DFT results

LAK run on Rb4OBr2 (I4/mmm), (001) surface, 8.5 Å film (remark: doubtful: it includes the strain energy of another functional's geometry) finished: specific surface energy = 0.12 J/m²
DFT (LDA) run on Ba2IrO4 (I4/mmm), (100) surface, 8.0 Å film finished: calculated bandgap = 0.00 eV; vs observed: Ba2IrO4 (I4/mmm): band gap = 0.11 eV (film, 295 K, optical absorption edge)
r²SCANh run on Sc3Cu2AgSe6 (P-31m, trigonal) (remark: doubtful: it includes the strain energy of another functional's geometry) finished: ΔE_mix vs. P-3m1 ScCuSe2 and P-3m1 ScAgSe2 = 17.92 meV per atom
rVV10 run on Cr2Se2ClI (Pmm2, orthorhombic), point defect S_I, 1 in 4 finished: calculated electronic gap between occupied and empty levels = 0.161 eV
DFT-PBEsol run on Nb5V (C2/m), (010) surface, 6.8 Å film finished: WF = 4.71 eV
DFT (LDA) run on alpha-TiCr2, point defect Ta_Cr, 1 in 16 finished: DOS within ~0.4 eV of E_F = 0.735 states/eV per atom
PET-OMat-S (machine-learned potential) run on LuIrAl (P-62m, hexagonal) finished: formation enthalpy = -0.98 eV per atom
BLYP run on BaCaCdAs2 (Cmc21), (110) surface, 8.6 Å film finished: IP = 2.88 eV
DFT-PBEsol run on FeCo2Ni (R3m) finished: a-axis lattice constant = 2.460 Å, cell parameter along the c axis = 24.26 Å, ρ = 9.106 g/cm3, average nearest-neighbor distance = 2.440 Å, closest atom–atom distance = 2.420 Å
DFT-PBEsol run on In2Al3P4Sb (Cm, monoclinic), (010) facet, 6.1 Å film finished: electron affinity = 4.98 eV
DFT-HSE06 run on EuTiO3Cl, (100) film, about 9 Å thick (remark: doubtful) finished: calculated bandgap = 2.83 eV
DFT-HSE06 run on CdZn4O5 (I-4, tetragonal), (100) facet, 7.3 Å film finished: calculated bandgap = 2.29 eV